Computed values

ZrVC in R3m
functional: PBEsol
calculated energy gap: 0.00 eV

ZB gallium(III) arsenide, -1.5% (111) biaxial strain
functional: r²SCANh
calculated energy gap: 1.59 eV
experiment: unstrained GaAs (F-43m): band gap = 1.42 eV (300 K, bulk)

Ti3BPb in Pm-3m, same cell size and shape as Sc3BPb
functional: LDA (VWN)
DOS near E_F (about ±0.2 eV): 1.073 states/eV per atom
maximum atom-resolved spin moment: 0.000 Bohr magnetons

zinc-blende AlAs in F-43m, at 6 GPa
functional: PBE+D3
calculated energy gap: 1.34 eV
experiment: AlAs (F-43m) at ambient pressure: band gap = 2.16 eV

rock-salt zirconium mononitride
functional: PBEsol
bulk modulus: 270 GPa
experiment: bulk modulus = 248 GPa

B3N2P in I-4m2
functional: PBE
elastic stiffness coefficient c33: 556.3 GPa
elastic stiffness coefficient c44: 283.6 GPa
ν (Hill average): 0.140
hardness (Vickers, empirical estimate): 37.48 GPa
polycrystalline longitudinal sound velocity: 13.45 km s⁻¹
transverse acoustic velocity v_T in polycrystalline form: 8.706 km s⁻¹

rock-salt SrSe in Fm-3m, +1.5% uniaxial strain along [001], other dimensions held
functional: PBEsol
nearest-neighbor distance averaged over all atoms: 3.098 Å
minimum first-shell coordination distance d_min of Se: 3.098 Å
longest Se bond length in the first coordination shell: 3.144 Å

loellingite iron diarsenide, at a pressure of 5 GPa
functional: PBEsol
remark: without LO-TO splitting
highest phonon wavenumber at q = 0 (without LO–TO splitting): 360 cm⁻¹

ordered InP0.75Sb0.25 in I-42m
functional: PET-OMAD-S (machine-learned potential)
elastic stiffness coefficient c44: 37.11 GPa
ν (Hill average): 0.291
hardness (Vickers, empirical estimate): 4.188 GPa
polycrystalline longitudinal sound velocity: 4.293 km s⁻¹
transverse acoustic velocity v_T in polycrystalline form: 2.331 km s⁻¹
Debye temperature derived from elastic moduli: 256.8 K

cubic YSn3
functional: r²SCAN
DOS near E_F (about ±0.2 eV): 0.521 states/eV per atom
Fermi velocity averaged over the Fermi surface: 7.778 10⁵ m/s

B2 ScMg in Pm-3m
functional: r²SCAN
DOS near E_F (about ±0.2 eV): 1.066 states/eV per atom
Fermi velocity averaged over the Fermi surface: 3.611 10⁵ m/s
Drude plasma energy ħω_p averaged over directions: 4.514 eV
product of resistivity and electron mean free path, averaged over directions: 10.04 10⁻¹⁶ Ω m²

hexagonal trisodium phosphide in P63/mmc, +1% (0001) biaxial strain
functional: PBEsol
out-of-plane strain ε_⊥ for the (0001) orientation: -0.202 %

Ti-Ag-Al compound TiAgAl2 in I-4m2
functional: PBE
E_form: -0.16 eV/atom

hcp rhenium, under biaxial strain of +3% in the (10-10) plane, other dimensions fixed
functional: EAM (force field)
E_strained − E_unstrained: 68.83 meV atom⁻¹
average in-plane stress (tensile positive): 23.58 GPa

V in Im-3m, +1% uniaxial strain along [001]
functional: PBE
V/N: 13.5 Å³ per atom
experiment: unstrained V (Im-3m): volume = 13.89 Å³/atom (diffraction)

Ti2AlN MAX phase, at a pressure of 10 GPa
functional: PBEsol
(V − V_0)/V_0: -5.255 %